DFT results

Compound; Symmetry; System; Method; Remark; Volume per atom [Å^3/atom]; experiment
ZrPtS4; P2/m; -1.5% biaxial strain in the (100) plane; DFT (LDA); -; 18; -
AlCo₂Ta; P4/mmm; without spin polarization; DFT-PBEsol; -; 13; -
zincochromite (Cr₂ZnO₄); -; +1.2% equibiaxial strain in (001); DFT (r2SCAN); not the ground state; 10; unstrained Cr2ZnO4 (Fd-3m): volume 10.32 Å³/atom (298 K, diffraction)
Ti₂CaBaO₆; P4/mmm; -1.2% equibiaxial strain in (110); PET-OMat-S (machine-learned potential); -; 12; -
PbAs₂S₄; Pnma; +0.75% equibiaxial strain in (010); DFT-PBE; -; 24; unstrained PbAs2S4 (Pnma): volume 23.16 Å³/atom (diffraction)
CsCl-type AlPd; -; -; SevenNet-l3i5 (machine-learned potential); -; 15; -
WC-type MoN; P-6m2; -; RPBE; -; 10; MoN (P63mc): volume 10.01 Å³/atom (diffraction)
InAg₆Si; P4/mmm; +0.5% equibiaxial strain in (001); PET-OMat-S (machine-learned potential); -; 18; -
GeBi₃SbSe₇; P3m1; -; rVV10; -; 29; -
TlCu₂Te₂; I4/mmm; -; DFT-PBE; -; 25; -
Al₃Cu₃Ni₂; P6̄m2; -; EAM (force field); -; 14; -
HfGeO₄; Cmmm; -1.5% equibiaxial strain in (001); DFT (LDA); -; 10; unstrained HfGeO4 (I41/a): volume 10.34 Å³/atom (diffraction)
ZrHfO4; P4/mmm; -; MACE-MPA-0 (machine-learned potential); -; 11; -
AgLaO₂; R3̄m; at a pressure of 10 GPa; r²SCAN+D3(BJ); -; 18; -
rhombohedral GeTe; -; under uniaxial strain of +1% in the [112̄0] direction; PET-MAD-S 1.6 (machine-learned potential); -; 28; unstrained GeTe (Fm-3m): volume 27.16 Å³/atom (diffraction)
SnPbZr2O6; Pmm2; -; DFT (LDA); -; 14; -